r²SCAN predicts that SrEuIr4Ge4 (space group Cmmm) has a volume per atom of 19 Å3/atom.
r2SCANh predicts that CuNa2As (space group Cmcm, No. 63) (-1% [001] uniaxial strain) has a volume per atom of 21 Å3/atom.
r²SCAN gives AgYSr2Se4 (space group P2/m, No. 10) (pressure: 2 GPa) a volume per atom of 26 Å3/atom.
PET-OMAD-S (machine-learned potential) predicts that ScInAlN3 (space group P3m1) (at 2 GPa) has a volume per atom of 11 Å3/atom.
PET-OMat-S (machine-learned potential) predicts that AgCu2SbTe4 (space group I-42m) has a volume per atom of 30 Å3/atom.
optB86b-vdW predicts that AlLuSi (space group Cmcm, No. 63) has a volume per atom of 18 Å3/atom.
GGA-PBEsol predicts that SiTe2 (space group I-42d, No. 122) has a volume per atom of 32 Å3/atom.
PET-OMat-S (machine-learned potential) gives TiNi2P2 (space group I4/mmm) a volume per atom of 12 Å3/atom.
r2SCAN+rVV10 predicts that chalcopyrite InCuSe2 (space group I-42d, No. 122) has a volume per atom of 24 Å3/atom. As measured, it has a volume of 24.30 Å³/atom (293 K, diffraction).
DFT-LDA predicts that Pb2Si3Ge3 (space group Cm, No. 8) has a volume per atom of 24 Å3/atom.
r²SCAN predicts that WTa5 (space group P-3m1, No. 164) has a volume per atom of 18 Å3/atom.
HSE predicts that AuPd3 (space group I4/mmm, No. 139) (pressure: 4 GPa) has a volume per atom of 15 Å3/atom.
HSE predicts that HfMg6O8 (space group Fm-3m, No. 225) has a volume per atom of 10 Å3/atom.
WC gives GaZnY (space group P63mc, No. 186) (pressure: 4 GPa) a volume per atom of 19 Å3/atom.
HSE12s predicts that InRhIrTi (space group I-4m2, No. 119) has a volume per atom of 15 Å3/atom.
GGA-PBEsol gives CrFeCoGaC (space group Pmmm) a volume per atom of 11 Å3/atom.
r²SCAN predicts that Ni6Zn2N (space group P4/mmm) has a volume per atom of 11 Å3/atom.
PET-OMat-S (machine-learned potential) gives SnCuAu2 (space group P4/mmm, No. 123) a volume per atom of 18 Å3/atom.
SG4 predicts that InZn2MgCa (space group I-4m2, No. 119) has a volume per atom of 22 Å3/atom.
mBEEF gives Pb2CdTeO6 (space group Fm-3m) a volume per atom of 14 Å3/atom.
rVV10 predicts that FeB2 (space group P63/mmc, No. 194) has a volume per atom of 8 Å3/atom. Experiment gives FeB2 (P6/mmm) a volume of 8.12 Å³/atom (diffraction).
optB88-vdW gives 3R-NbS2 (space group R3m) a volume per atom of 20 Å3/atom.
GGA-PBEsol gives BiCd2Ag3O6 (space group C2/m, No. 12) (-3% equibiaxial strain in (010)) a volume per atom of 15 Å3/atom.
r2SCANh predicts that BeCuAuSiSe4 (space group I-4) has a volume per atom of 21 Å3/atom.